{"compound": "orthorhombic Pd1 Sb1 Zr1", "space_group": "Pnma", "method": "PBEsol", "cell parameter a [Å]": 6.764, "lattice constant b [Å]": 4.302, "c [Å]": 7.918, "crystallographic density Dx [g/cc]": 9.209, "average nearest-neighbor distance [Å]": 2.721, "observed": "a = 6.814, b = 4.289, c = 7.87 Å (diffraction, on the paper's own axes)"}